Calculations on the (010) surface of Fe3CrV4O16 in C2 with r2SCAN+U yield a γ_surf of 0.65 J m-2.
With r2SCANh, we obtain for Ag8PbCd3Zn12Ga8S32 in P1 a theoretical fundamental gap including spin–orbit effects of 2.28 eV, a crystal density of 4.57 g/cm3 and a ΔE vs. competing phases of 21 meV atom⁻¹.
Calculations on an As_Te center in ordered Sn0.125Ge0.875Te in R3m with a hydrogen-like model (on r2SCAN+rVV10's band mass) (remark: a hydrogen-like estimate) yield an acceptor level above the VBM of 0.00 eV and a deepest defect transition level, from the nearer of the VBM and CBM of 0.00 eV.
Calculations on Ba4Zr3TiO12 in Im-3m with r2SCAN+rVV10 yield a bulk modulus K of 165 GPa.
Calculations on a Ti2V2C3(0001) slab in R-3m with r2SCAN+rVV10 yield an E_vac − E_F of 4.72 eV.
With a learned potential, on slabs that it relaxed and DFT didn't, we obtain for Ga2Si2O7 in C2/c an area-weighted surface energy of the Wulff shape (MLIP-relaxed slabs, no DFT relaxation) of 1.09 J m-2, an area fraction of the dominant facet family in the Wulff shape (MLIP-relaxed slabs, no DFT relaxation) of 61 %, a flatness of the Wulff polyhedron based on surface slabs relaxed only with a machine-learned force field of 1.36, an elongation of the Wulff construction from slabs optimized with a machine learning interatomic potential but not with DFT of 1.19 and an equilibrium morphology sphericity (slabs optimised by ML potential, not by DFT) of 0.844.
With r2SCAN, we obtain for a Pr3SnN(210) slab in Pm-3m a γ_surf of 1.04 J m-2.
Calculations on SrAl2Si2 in P-3m1 with r2SCAN yield a mean atomic volume of 22.6 A^3/atom.
With r2SCAN+rVV10, we obtain for trirutile-type magnesium bismuthate a mean surface energy of the equilibrium morphology of 1.22 J m-2, a flatness of the minimum-surface-energy crystal shape of 1 and a formation energy of a 5 nm nanoparticle of -1.330 eV/atom.
Calculations on MgTi4N5 in Immm with r2SCAN yield a bulk modulus K of 269 GPa.
Calculations on a La11LuGa20O48(110) slab in F222 with r2SCAN (remark: perhaps lowered by a distortion) yield a γ_surf of 1.57 J m-2.
As measured, Fe3Sn (P63/mmc) has an ordered moment of 2.27 μB (single crystal, for Fe, 2 K, SQUID saturation magnetisation per Fe) and a saturation magnetisation of 1.48 T (300 K). Calculations on D019 Fe3Sn in P63/mmc with r2SCAN yield a site magnetic moment (max.) of 2.78 Bohr magnetons, a μ_0M of 1.65 T, an abs((N_↑ − N_↓)/(N_↑ + N_↓)) at E_F of 31 % and an energy by which FM order is favored over the best competing order of 49 meV per magnetic atom.
Calculations on V7Ga in F4132 with r2SCAN (remark: the magnetic order is undecided) yield a site magnetic moment (max.) of 0.21 Bohr magnetons, a μ_0M of 0.15 T, an abs((N_↑ − N_↓)/(N_↑ + N_↓)) at E_F of 24 % and an energy by which FM order is favored over the best competing order of -1.6 meV per magnetic atom.
Calculations on Tm3S2 in R-3m with r2SCAN (remark: 4f moments left out) yield a site magnetic moment (max.) of 0.12 Bohr magnetons, a μ_0M of 0.08 T, an abs((N_↑ − N_↓)/(N_↑ + N_↓)) at E_F of 36 % and an energy by which FM order is favored over the best competing order of 8 meV per magnetic atom.
With HSE06, we obtain for Mg6Se5S in C2/m a theoretical lowest direct bandgap of 2.89 eV and a theoretical fundamental gap including spin–orbit effects of 2.65 eV.
Calculations on LiRu3Al4 in Im-3m with r2SCAN yield a modulus of elasticity in shear of 114 GPa and an E-modulus of 282 GPa.
Calculations on Sr2Ni2GeN in Immm with r2SCAN+rVV10 yield a degree of elongation of the equilibrium particle shape of 1.15, a flatness of the minimum-surface-energy crystal shape of 1.24, a percentage area of the main crystallographic form in the equilibrium habit of 39 %, a mean surface energy of the equilibrium morphology of 1.07 J m-2, a formation energy of a 5 nm nanoparticle of -0.449 eV/atom and a Wadell sphericity of the Wulff polyhedron of 0.93.
With r2SCAN+rVV10, we obtain for CaMg2Pt in Cmcm a modulus of elasticity in shear of 24 GPa and an E-modulus of 63 GPa.
Calculations on Nd5Si3N in P63/mcm with r2SCAN yield a crystal density of 6.18 g/cm3 and a Fermi-level density of states of 0.131 per eV per atom.
Calculations on PZT 75/25 in I4mm with r2SCAN yield an electronic contribution to the dielectric constant from r2SCAN of 5.62.
Calculations on the (10-10) surface of Ca5Ir3O12 in P-62m with RPBE yield a RPBE adsorption energy of O of 2.377 eV, a RPBE E_ad(OOH) of 3.33 eV and a ΔE(*O) − ΔE(*OOH) (GGA-RPBE) of -0.96 eV.
Experimentally, Ba5Gd8Co4O21 (I4/m) has a volume of 14.65 Å³/atom (298 K, diffraction). With r2SCAN+U, we obtain for Ba5Gd8Co4O21 in I4/m a mean atomic volume of 14.7 A^3/atom.
Calculations on Ti2Co3Sn in P-3m1 with r2SCAN yield a modulus of elasticity in shear of 96 GPa and an E-modulus of 243 GPa.
Calculations on an ordered NiGe0.125Si0.875(1-11) slab in P-1 with r2SCAN (remark: on (1−11), next to Ni) yield a ΔE‡_diss(H2S*, r²SCAN) of 0.50 eV and a DFT-r2SCAN transition-state energy for bond cleavage in H2S of -0.277 eV.